Calculated properties

* AuScTe2 [I-42d]: r2SCAN hole mass (harmonic mean over directions) 1.034 m_e
* CaHf2Ir2 [I4/mmm]: MACE-MPA-0 (machine-learned potential) (remark: without LO-TO splitting) top optical phonon 155 cm⁻¹
* MoIr3 [P63/mmc]: PET-MAD-S 1.6 (machine-learned potential) lowest optical phonon at the zone centre (negative if imaginary) 91.43 cm⁻¹
* PdSeO4 [C2/c], +1.2% [100] uniaxial strain: SevenNet-l3i5 (machine-learned potential) energy relative to the unstrained cell 0.130 meV/atom, uniaxial stress, positive in tension 0.206 GPa
* MgCdSSe [P3m1]: LDA volume 24.4 Å³ per atom
* ScAlTa2O8 [P2/m]: PBEsol (remark: without LO-TO splitting) top optical phonon 826 cm⁻¹
* Ag2AuCoO4 [Pm]: PBEsol net moment 0.00 μB per atom
* Mg2YAs2 [P-3m1]: PBEsol density 4.367 g/cm³, mean distance to the nearest neighbour 2.682 Å, lattice constant a 4.296 Å, lattice constant c 6.835 Å, mean distance from the Y site to its 6 nearest neighbours 2.983 Å
* CsKLi2Te2 [P-3m1]: DD-RSH-CAM calculated smallest direct gap 3.867 eV
* Ti2PdAu [Fm-3m], keeping the Sc2PdAu lattice: WC calculated band gap 0.00 eV
* NaInSe2 [P-3m1]: DD-PBE0 calculated smallest direct gap 1.939 eV
* Sn2PbSi5 [P-42m], keeping the Sn2GeSi5 lattice: HISS lowest optical phonon at the zone centre (negative if imaginary) 56.57 cm⁻¹
* Sr2RuH6 [Fm-3m]: PBEsol+DMFT calculated band gap 2.53 eV
* Cu2SnS3 [Cc], at 9 GPa: PBEsol volume 17.8 Å³ per atom [expt.: Cu2SnS3 (Cc) at ambient pressure: volume 20.06 Å³/atom (293 K, diffraction)]
* SrAl2P2 [P63/mmc]: LDA volume 21.7 Å³ per atom
* monoclinic wolframite ScNbO4: PBEsol shear modulus (Hill average) 65.39 GPa, Young's modulus (Hill average) 174.4 GPa, Poisson's ratio (Hill average) 0.333, longitudinal speed of sound in a polycrystal 7.349 km/s, transverse speed of sound in a polycrystal 3.674 km/s
* In2Ga5AlAs8 [P3m1], keeping the In2Ga5AlP8 lattice: HISS+SOC calculated smallest direct gap 1.200 eV
* CaLaAsTe [R3m]: PBEsol (remark: without LO-TO splitting) top optical phonon 203 cm⁻¹
* Ca2CoPt3 [R-3m]: PBEsol (remark: not the ground state) volume 17.4 Å³ per atom
* AgAlSe2 [P-4m2], -1.5% biaxial strain in the (001) plane: PBEsol volume 23.8 Å³ per atom [expt.: unstrained AgAlSe2 (I-42d): volume 23.83 Å³/atom (diffraction)]
* HgZn4Te5 [P3m1]: PBEsol mean electron mass 0.05 electron masses
* BaSrTa2N2O4 [I4mm]: PBEsol (remark: doubtful) mean electronic relative permittivity 6.176, long-wavelength refractive index (mean over directions) 2.485
* BeTe [F-43m], -2.25% [110] uniaxial strain: PBEsol volume 21.8 Å³ per atom
* Nb6PtGa [Pm-3], on the lattice of Mo6PtGa: HSE06 calculated band gap 0.00 eV
* ZrV4Hf [F-43m], keeping the ZrV4W lattice: PBEsol lowest optical phonon at the zone centre (negative if imaginary) 148.8 cm⁻¹
* Cs2SnHgBr6 [R-3], +1.2% biaxial strain parallel to (0001): HSE06 calculated band gap 0.88 eV
* CuAu-type CuInSe2, -3% biaxial strain parallel to (001): r2SCAN volume 24.0 Å³ per atom [expt.: unstrained CuInSe2 (I-42d): volume 24.29 Å³/atom (diffraction)]
* Ti2CoAl3 [R-3m]: TPSS (remark: doubtful: it includes the strain energy of another functional's geometry) energy of formation -0.43 eV per atom
* HfRh2Cu [P4/mmm]: HSE06 elastic Debye temperature 366.4 K
* Nb2VAl3 [C2/m]: PBEsol volume 15.6 Å³ per atom
* In2Sb2S3Se3 [R3m], +1% biaxial strain parallel to (0001): rVV10 energy relative to the unstrained cell 1.524 meV/atom, mean in-plane stress, positive in tension 0.938 GPa
* CaCd2ZnS4 [R3m]: HISS (remark: doubtful: the cell is unstable against strain in DFT) bulk modulus 59 GPa